| Compound | Space group | Case | measured | Method | Remark | Result |
|---|---|---|---|---|---|---|
| PdAu2Al6(100) slab | Immm | thickness t = 4.2 Å | - | r2SCAN+SOC | - | specific surface energy 1.33 J m⁻² |
| VOF(100) slab | Pnma | thickness t = 10.5 Å | - | MS1 | doubtful: it includes the strain energy of another functional's geometry | specific surface energy 0.76 J m⁻² |
| Nb3Te4 | P63/m | Au substituting for Nb, 16.7% Au | - | LDA | - | near-Fermi-level density of states (DOS, window half-width ≈ 0.4 eV) 0.509 states/eV per atom |
| Y3Si | Pnma | - | - | PBEsol | - | near-Fermi-level density of states (DOS, window half-width ≈ 0.4 eV) 1.240 states/eV per atom; GH 30.67 GPa; VRH-averaged elastic modulus E 78.15 GPa; ν (Hill average) 0.274; longitudinal sound speed in the polycrystalline material 4.634 km s⁻¹; polycrystalline shear wave velocity 2.586 km s⁻¹ |
| BaPb2Nb2O8 | R3m | - | - | r2SCAN | - | electron band mass 1.30 m_e |
| In4Ga2P5As | Pm | neutral In monovacancy (VIn) (site 2 of 4), calculated in a cell of 24 atoms | - | vdW-DF-cx | doubtful: the moment doesn't fit the electron count, so bands are partly filled on this k-mesh | total spin magnetic moment of the cell 0.705 Bohr magnetons; maximum local spin moment 0.204 Bohr magnetons |
| WCo | P63/mmc | - | - | r2SCAN | - | E_form 0.12 eV/atom |
| SrZn2AlSi(100) slab | I4mm | thickness t = 8.5 Å | - | PET-MAD-S 1.6 (machine-learned potential) | - | specific surface energy 0.98 J m⁻² |
| ZrTi3Ta2Ge4 | Amm2 | - | - | AM05 | doubtful: it includes the strain energy of another functional's geometry | E_form -0.68 eV/atom |
| ZnSiO3(010) slab | Pnc2 | thickness t = 14.4 Å | - | HISS | - | CBM depth below vacuum 2.70 eV |
| SrSnS3 | Cmcm | substitutional Te on the S site (TeS) (5-fold site), sublattice concentration 1/18 | - | r2SCAN+rVV10 | - | calculated largest eigenvalue gap in the neighborhood of the Fermi level 0.475 eV; calculated HOMO-LUMO gap 0.475 eV |
| La2ZnO4 | C2/m | S substituting for O (site 4 of 4), 6.25% S | - | r2SCAN0+SOC | - | calculated largest eigenvalue gap in the neighborhood of the Fermi level 5.305 eV; calculated HOMO-LUMO gap 5.305 eV |
| Zr3Nb2Ge3 | P63/mcm | neutral Zr-on-Nb antisite defect (ZrNb), vs. pure elements, 32 atoms/cell | - | rMS-RPBEl | doubtful: it includes the strain energy of another functional's geometry | defect formation enthalpy ΔHf -0.30 eV |
| Zr9Si15Ge2C22 | P3 | pair in the close arrangement | - | PBEsol | - | shortest Ge–Ge distance 3.281 Å |
| Hf2Sn2PtSe10 | Cm | - | - | HSE06 | - | calculated smallest direct gap 1.642 eV |
| Ti5P3 | P63/mcm | V substituting for Ti (5-fold site), 1 in 20 | - | PBEsol | - | substitution energy 0.78 eV |
| CaYSeS(11-20) slab | R3m | thickness t = 9.9 Å | - | r2SCAN | - | near-Fermi-level density of states (DOS, window half-width ≈ 0.2 eV) 0.524 states/eV per atom |
| BaYP2O8 | P-3m1 | - | - | r2SCAN+SOC | - | near-Fermi-level density of states (DOS, window half-width ≈ 0.4 eV) 0.767 states/eV per atom |
| Y6S3Te5Se | Cm | - | - | r2SCAN+rVV10 | doubtful: it includes the strain energy of another functional's geometry | E_form -1.91 eV/atom |
| Si5CGe4 | I-4 | neutral C monovacancy (VC), vs. pure elements, 40 atoms/cell | - | r2SCAN | - | defect formation enthalpy ΔHf 2.73 eV |
| CaFe2Al3 | Cmcm | neutral Al-on-Fe antisite defect (AlFe), vs. pure elements, 24 atoms/cell | - | SOGGA | doubtful: it includes the strain energy of another functional's geometry | defect formation enthalpy ΔHf -0.21 eV |
| Ta2CrRu | Fm-3m | substitutional Au on the Ru site (AuRu), sublattice concentration 1/8 | - | MACE-MPA-0 (machine-learned potential) | - | substitution energy 2.18 eV |
| FeBi2 | I4/mcm | - | - | HSE12 | - | calculated energy band gap 0.00 eV |
| Sc3Cu4Si2(10-10) slab | P-62m | thickness t = 16.4 Å | - | PBEsol | - | specific surface energy 1.98 J m⁻² |
| PdAu3Cu2In3 | P-62m | - | - | r2SCAN+SOC | - | near-Fermi-level density of states (DOS, window half-width ≈ 0.4 eV) 0.307 states/eV per atom |
| SrCu3Si2 | P63/mmc | Al substituting for Si, 1 in 12 | - | r2SCAN | - | cell parameter a 4.039 Å; cell parameter along the c axis 14.42 Å; average bond length at the dopant site (7 nearest neighbors) 2.527 Å; per-atom volume change ΔV/V0 0.800 % |
| RhNi4Cu4(100) slab | I4/mmm | thickness t = 7.6 Å | - | WC | - | near-Fermi-level density of states (DOS, window half-width ≈ 0.2 eV) 1.238 states/eV per atom; spin polarization near EF -49.27 %; maximum local spin moment 0.697 Bohr magnetons |
| La2RhSn4(010) slab | Amm2 | thickness t = 11.5 Å | - | HSE06 | doubtful: the cell's symmetry or starting geometry may have kept it from a lower structure | vacuum work function 3.69 eV |
| Lu2ScAlO6 | R3 | Zr substituting for Sc, 1 in 4 | - | r2SCAN | - | total spin magnetic moment of the cell 1 Bohr magnetons; maximum local spin moment 0.169 Bohr magnetons |
| Sc6In2O | Fm-3m | - | - | r2SCAN | - | cell parameter a 8.974 Å |
| MoVSe2Te2 | Pm | - | - | rVV10 | - | total magnetic moment per atom 0.12 μB/atom |
| rock-salt TaC | - | - | volume = 11.04 Å³/atom (diffraction) | PBEsol | - | mean atomic volume 10.9 Å3/atom |